First-principles data

- monoclinic Ge₈SSe₃Te₄ (space group Pm, #6), +2.4% axial strain in the [010] direction: LDA calculated minimum vertical band gap 0.417 eV
- SnGeSeTe (space group Pmn21): PBE+SOC calculated minimum vertical band gap 0.457 eV
- tetragonal KLaHf₂O₆ (space group P4/mmm, #123): HSE06 calculated minimum vertical band gap 5.215 eV
- tetragonal LaAgTi₂O₆ (space group P4/mmm, #123): HSE03 calculated minimum vertical band gap 3.351 eV
- monoclinic In₂ScAlN₄ (space group Pm, #6): GW (G0W0@PBE) calculated minimum vertical band gap 1.700 eV
- orthorhombic lead zirconate (PbZrO₃) (space group Amm2, #38): HSEsol calculated minimum vertical band gap 3.885 eV
- rutile manganese(II) fluoride: PBE calculated minimum vertical band gap 2.318 eV [lab value: band gap = 9.0 eV (rutile)]
- monoclinic ordered Ge₀.₂Si₀.₈C (space group Cm, #8), +3% axial strain in the [010] direction: LDA calculated minimum vertical band gap 1.900 eV
- stishovite (SiO2) (space group P42/mnm), +1.2% uniaxial strain along [110]: PBEsol calculated minimum vertical band gap 5.244 eV [lab value: unstrained SiO2 (P42/mnm): optical gap = 8.75 eV (single crystal, 290 K, optical absorption threshold)]
- Ge3Si (space group P3m1), -1.5% uniaxial strain along [0001]: HSE06 calculated minimum vertical band gap 0.496 eV
- tin monoxide (SnO), two-dimensional (2D) nanosheet, uniaxial strain of +3% parallel to the shortest primitive vector: MS2 calculated minimum vertical band gap 3.409 eV
- orthorhombic Mg₃PAs (space group Pmm2, #25), +3% (010) biaxial strain: PBE calculated minimum vertical band gap 1.181 eV
- tetragonal ordered Ga₀.₅Al₀.₅N (space group P-4m2, #115): HSE06 calculated minimum vertical band gap 4.094 eV
- hexagonal boron nitride (BN) (space group P6₃/mmc, #194), under biaxial strain of +2% in the (0001) plane, other dimensions fixed: GW (G0W0@PBE) calculated minimum vertical band gap 5.054 eV [lab value: BN (hexagonal (layered), P63/mmc): smallest direct gap = 6.42 eV (film, 300 K, photocurrent excitation spectroscopy)]
- pyrite-type ruthenium disulfide, +1.5% (001) biaxial strain: HSE06@PBE calculated minimum vertical band gap 2.096 eV [lab value: unstrained RuS2 (Pa-3): smallest direct gap = 1.85 eV]
- monoclinic Pb₃ZrTi₂O₉ (space group Pm, #6): r²SCANh calculated minimum vertical band gap 3.365 eV